{"compound": "1T-NbSe2", "space_group": "P-3m1", "method": "GFN1-xTB (tight binding)", "electronic density of states near the Fermi level (within about 0.2 eV) [states/eV per atom]": 1.214, "average Fermi velocity [10⁵ m/s]": 2.042, "G_VRH [GPa]": 29.33, "Young's modulus E in the Hill approximation [GPa]": 77.39, "energy difference ΔE with respect to the trigonal prismatic 2H phase [meV per atom]": -19.77, "ν (Hill average)": 0.319}
{"compound": "InCuO", "space_group": "Cmme", "system": "at 2.5 GPa", "method": "PBEsol", "electronic density of states near the Fermi level (within about 0.2 eV) [states/eV per atom]": 0.116}
{"compound": "CrRh3", "space_group": "Pm-3m", "system": "spins parallel", "method": "PBEsol+SOC", "net spin moment [μB/atom]": 0.3}
{"compound": "ZrTiS4", "space_group": "P2/m", "system": "+3% biaxial strain in the (100) plane", "method": "LDA", "E_strained − E_unstrained [meV per atom]": 16.77, "avg. in-plane stress (+ = tension) [GPa]": 4.817}
{"compound": "RuAl2", "space_group": "I4/mmm", "system": "+1% uniaxial strain along [001]", "method": "PBEsol", "V/N [A^3/atom]": 14}
{"compound": "FeIr2Ga3", "space_group": "P4/mmm", "system": "on the lattice of FeCo2Ga3", "method": "r2SCAN", "remark": "doubtful: it relaxed to a cell whose proportions differ from the given one's by over 8%", "elastic stiffness c33 [GPa]": 324.6, "elastic stiffness c44 [GPa]": 156.3, "ν (Hill average)": 0.349, "longitudinal wave velocity of the polycrystalline aggregate [km/s]": 5.694, "shear sound speed (polycrystalline) [km/s]": 2.745, "Θ_D (elastic) [K]": 401.1}
{"compound": "CsScS2", "space_group": "R-3m", "method": "HSE06", "V/N [A^3/atom]": 26}
{"compound": "Ag2O", "space_group": "R-3m", "system": "+1.2% biaxial strain in the (0001) plane", "method": "SOGGA11", "V/N [A^3/atom]": 15, "measured": "unstrained Ag2O (Pn-3m): volume = 17.98 Å³/atom (diffraction)"}
{"compound": "MnCuZn6", "space_group": "P4/mmm", "system": "+3% biaxial strain in the (001) plane", "method": "LDA", "net spin moment [μB/atom]": 0.4}
{"compound": "Ca6HfS8", "space_group": "Fm-3m", "system": "+3% uniaxial strain along [111], other dimensions held", "method": "HSE06", "mean NN distance [Å]": 2.724, "shortest S–X distance (X in the first shell) [Å]": 2.577, "maximum first-shell bond length around sulfur [Å]": 2.883}
{"compound": "TiScBr6", "space_group": "R-3", "method": "PBEsol+DMFT", "largest lasting magnetic moment of any d shell in the paramagnetic regime [Bohr magnetons]": 1.005, "largest instantaneous d-shell magnetic moment [Bohr magnetons]": 1.443}
{"compound": "CrFe3PtNi", "space_group": "Pm", "method": "LAK", "remark": "doubtful", "computed VBM–CBM gap [eV]": 0.0}
{"compound": "HfTaSnSe6", "space_group": "P3m1", "method": "rev-vdW-DF2", "V/N [A^3/atom]": 24}
{"compound": "YFeCd5", "space_group": "P4/mmm", "system": "+1.6% biaxial strain in the (110) plane", "method": "PBEsol", "remark": "not the ground state", "net spin moment [μB/atom]": 0.0}
{"compound": "Hf5Bi4", "space_group": "I4/m", "method": "r2SCAN", "lattice constant a [Å]": 11.06, "cell parameter along the c axis [Å]": 3.851, "density ρ [g/cm^3]": 12.18, "mean NN distance [Å]": 3.005, "shortest Hf–X distance (X in the first shell) [Å]": 2.988, "maximum first-shell bond length around hafnium [Å]": 3.851}
{"compound": "ScLiO2", "space_group": "P63/mmc", "method": "AM05", "average electron effective mass [m_0]": 0.57}
{"compound": "CaAgPb2", "space_group": "P4/nmm", "method": "HSE12", "bulk modulus B_0 [GPa]": 42}
{"compound": "Y2Ni2O7", "space_group": "Fd-3m", "method": "r2SCAN", "ΔE_f [eV per atom]": -2.3}
{"compound": "Ni5CuSi4", "space_group": "P4/mmm", "method": "MACE-MPA-0 (machine-learned potential)", "remark": "without LO-TO splitting", "highest Γ-point phonon frequency [cm-1]": 340}
{"compound": "Cu2HgSnSe4", "space_group": "Amm2", "method": "SCAN+rVV10", "electronic density of states near the Fermi level (within about 0.4 eV) [states/eV per atom]": 0.302}
{"compound": "α-MoB2", "space_group": "P6/mmm", "system": "+1.5% biaxial strain in the (11-20) plane", "method": "optB88-vdW", "computed VBM–CBM gap [eV]": 0.0, "measured": "unstrained MoB2 (hexagonal, P6/mmm): band gap = 0 eV (metallic, no gap)"}
{"compound": "Ta4Ru2NiAl9", "space_group": "P4mm", "system": "-4.5% biaxial strain in the (001) plane", "method": "r2SCAN+SOC", "V/N [A^3/atom]": 15}
{"compound": "BaRh2Sn", "space_group": "P63/mmc", "system": "-3% biaxial strain in the (10-10) plane", "method": "HSE06", "electronic density of states near the Fermi level (within about 0.2 eV) [states/eV per atom]": 0.307, "E_strained − E_unstrained [meV per atom]": 16.04, "avg. in-plane stress (+ = tension) [GPa]": -3.695}
{"compound": "Au7Co", "space_group": "Fm-3m", "method": "HSE06", "remark": "not the ground state", "ΔE_f [eV per atom]": 0.0}
{"compound": "CsBrF6", "space_group": "R-3m", "system": "-1.5% uniaxial strain along [0001]", "method": "r2SCAN", "remark": "doubtful", "average electron effective mass [m_0]": 1.98}
{"compound": "Ag5SbO4S", "space_group": "P4/nmm", "system": "on the lattice of Ag5SbO4Se", "method": "revTPSS", "electronic density of states near the Fermi level (within about 0.4 eV) [states/eV per atom]": 0.147}
{"compound": "MgHg2Se3", "space_group": "Cc", "method": "HSE06", "V/N [A^3/atom]": 28}
{"compound": "Ba2GaFe3O8", "space_group": "P3", "method": "HSE06", "remark": "not the ground state", "ΔE_f [eV per atom]": -2.1}
{"compound": "C26H18Se2", "space_group": "P-1", "system": "at 2 GPa", "method": "DD-PBE0", "computed direct gap E_g,dir [eV]": 3.370}
{"compound": "HfSi3C4", "space_group": "P-43m", "system": "Imm2 order with 50% unlike pairs", "method": "M06-HF", "computed VBM–CBM gap [eV]": 7.2}
{"compound": "Sr2TaPt4Si3", "space_group": "P-4m2", "method": "r2SCAN", "electronic density of states near the Fermi level (within about 0.2 eV) [states/eV per atom]": 0.516, "G_VRH [GPa]": 45.48, "Young's modulus E in the Hill approximation [GPa]": 122.7, "elastic stiffness c11 [GPa]": 195.7, "elastic stiffness c12 [GPa]": 90.74, "elastic stiffness c13 [GPa]": 116.9}
{"compound": "Fe6TlSn", "space_group": "P4/mmm", "system": "spins alternating (100) planes", "method": "r2SCAN", "computed VBM–CBM gap [eV]": 0.0}